Crystal	Symmetry	System	Theory	V/N [Å3/atom]	experiment
marcasite ruthenium diphosphide	-	-	r²SCAN	14.6	volume = 14.42 Å³/atom (diffraction)
monoclinic Ir2TiHfSi4	Pm, No. 6	-1% biaxial strain in the (001) plane	GGA-PBEsol	14.4	-